Na2NiGe (Cmcm)
functional: r²SCAN
largest local moment: 0.55 Bohr magnetons
saturation magnetization: 0.00 T
absolute spin polarisation at the Fermi level: 0.0 %
energy gain of the FM state over the most stable alternative spin configuration: -21 meV per magnetic atom

Rb₅Ni₂Pd₃F₁₅ (P6₃/mmc)
functional: r²SCAN+U
remark: the magnetic order is undecided
largest local moment: 1.71 Bohr magnetons
saturation magnetization: 0.06 T

Co₂(BO₃)(CO₃) (P1̄)
functional: r²SCAN
largest local moment: 2.78 Bohr magnetons
saturation magnetization: 0.00 T
absolute spin polarisation at the Fermi level: 0.0 %
energy gain of the FM state over the most stable alternative spin configuration: -8 meV per magnetic atom

Sr2FeO3Cl (I4mm)
functional: r²SCAN+U
largest local moment: 3.70 Bohr magnetons
saturation magnetization: 0.00 T
energy gain of the FM state over the most stable alternative spin configuration: -188 meV per magnetic atom
observed: Sr2FeO3Cl (P4/nmm): ordered moment = 3.929 μB (for Fe, 4 K, neutron powder diffraction)

Ca2CuO3 (Immm)
functional: HSE06+D3
largest local moment: 0.64 Bohr magnetons
saturation magnetization: 0.00 T
observed: ordered moment = 0.09 μB (quasi one-dimensional corner-sharing Cu-O chain structure, single crystal, for Cu, zero-field muon spin relaxation)

Li₁₃Co₆FeO₂₀ (Cm)
functional: r²SCAN+U
remark: the magnetic order is undecided
largest local moment: 1.72 Bohr magnetons
saturation magnetization: 0.00 T
energy gain of the FM state over the most stable alternative spin configuration: -3.9 meV per magnetic atom

Mo₂S₃ (P2₁/m)
functional: r²SCAN+rVV10
largest local moment: 0.10 Bohr magnetons
saturation magnetization: 0.02 T
absolute spin polarisation at the Fermi level: 31 %
energy gain of the FM state over the most stable alternative spin configuration: 3 meV per magnetic atom

Eu₂NiCuAs₂ (Imm2)
functional: r²SCAN
largest local moment: 6.74 Bohr magnetons
saturation magnetization: 1.28 T
absolute spin polarisation at the Fermi level: 63 %
energy gain of the FM state over the most stable alternative spin configuration: 12 meV per magnetic atom

Mn3Al2Si4 (C222)
functional: r²SCAN
largest local moment: 1.01 Bohr magnetons
saturation magnetization: 0.00 T
energy gain of the FM state over the most stable alternative spin configuration: -23 meV per magnetic atom

NiCoMnO₄ (Imma)
functional: r²SCAN+U
largest local moment: 2.65 Bohr magnetons
saturation magnetization: 0.16 T
energy gain of the FM state over the most stable alternative spin configuration: -45 meV per magnetic atom

double perovskite La₂NiOsO₆
functional: r²SCAN
largest local moment: 1.58 Bohr magnetons
saturation magnetization: 0.00 T
energy gain of the FM state over the most stable alternative spin configuration: -45.2 meV per magnetic atom

Li2FeGeO4 (Pmn21)
functional: r²SCAN+U
largest local moment: 3.33 Bohr magnetons
saturation magnetization: 0.00 T
energy gain of the FM state over the most stable alternative spin configuration: -4 meV per magnetic atom